Within HSE06, HgAtF in P-1 is found to have a calculated band gap of 1.29 eV.

Within HSE06, Al₁₀MgO₁₆ in R3m, #160 is found to have a calculated band gap of 6.57 eV.

Within HSE06, Fe₃Mg₂Sn in R-3m, #166 is found to have a calculated band gap of 0.00 eV.

Experiment gives YPO4 (I41/amd) an optical gap of 8.55 eV (powder, 7 K, exciton peak in VUV luminescence excitation spectrum). hexagonal YPO4 in P6222 was studied in HSE06, where its calculated band gap equals 7.26 eV.

Within HSE06, Mn2FeO5 in Cmcm is found to have a calculated band gap of 0.00 eV.

Within HSE06, C₁₃H₂₀O₂ in Cc, #9 is found to have a calculated band gap of 5.75 eV.

Within HSE06, Br₂O₁₁Te₆ in Cmcm, #63 is found to have a calculated band gap of 3.68 eV.

Within r²SCAN, LaSc5Ir4 in P4/mmm is found to have a calculated band gap of 0.00 eV.

Experimentally, ReSi1.75 (alloy, triclinic, P1) has a band gap of 0.15 eV (298 K, indirect, optical measurements). Re₄Si₇ in Cm, #8 was studied in HSE06, where its calculated band gap equals 0.52 eV.

Within HSE06, C₃H₅N in Pnma, #62 is found to have a calculated band gap of 7.66 eV.

Within HSE06, Ba₂CeO₆W in P-1, #2 is found to have a calculated band gap of 1.06 eV.

When CuIn5S8 (alloy, Fd-3m) is measured, the band gap is 1.28 eV (300 K, photoresponse edge of a surface barrier). CuIn₅S₈ in C2, #5 was studied in HSE06, where its calculated band gap equals 1.45 eV.

Within HSE06, Br₆NpPd in C2/m, #12 is found to have a calculated band gap of 2.19 eV.

Within HSE06, C₂₈H₃₀O₂S₂ in P-1, #2 is found to have a calculated band gap of 1.36 eV.

HfO₉Sr₃Ti₂ in P-3m1, #164 was studied in r²SCAN, where its calculated band gap equals 2.69 eV.

NiPPr in P6₃/mmc, #194 was studied in HSE06 (remark: 4f levels left out), where its calculated band gap equals 0.00 eV.

PdPt2As in Cmcm was studied in r²SCAN, where its calculated band gap equals 0.00 eV.

C₁₅H₁₃AgN₈O₃ in P-1, #2 was studied in HSE06, where its calculated band gap equals 3.96 eV.

NiPd2Au in R-3m was studied in r²SCAN, where its calculated band gap equals 0.00 eV.

ClPoSb in P6₃mc, #186 was studied in r²SCAN+rVV10, where its calculated band gap equals 0.54 eV.

Ag2Al2SnS6 in C2/m was studied in r²SCAN, where its calculated band gap equals 1.90 eV.

Within r²SCAN, BPd₃Zn in Cc, #9 is found to have a calculated band gap of 0.00 eV.

Sr2RhIr in Amm2 was studied in r²SCAN, where its calculated band gap equals 0.00 eV.

Within r²SCAN+rVV10, Ba₂Pd in R3m, #160 is found to have a calculated band gap of 0.00 eV.

AgAuZn₆ in R-3, #148 was studied in r²SCAN, where its calculated band gap equals 0.00 eV.

Cr₂Ga₃V₃ in Imm2, #44 was studied in HSE06, where its calculated band gap equals 0.00 eV.

alpha-lead orthovanadate was studied in HSE06, where its calculated band gap equals 4.08 eV.

Within r²SCAN, Ga₅La₄Ni₂ in P2/m, #10 is found to have a calculated band gap of 0.00 eV.

In3AsP2 in Cc was studied in HSE06, where its calculated band gap equals 1.07 eV.

Ba2CrCl6 in P21/c was studied in r²SCAN+U+rVV10, where its calculated band gap equals 1.74 eV.

Within HSE06, NaSH (sodium hydrogen sulfide) in P2₁/m, #11 is found to have a calculated band gap of 4.42 eV.

Within r²SCAN, K₂O₁₂RuTe₃ in R-3m, #166 is found to have a calculated band gap of 0.95 eV.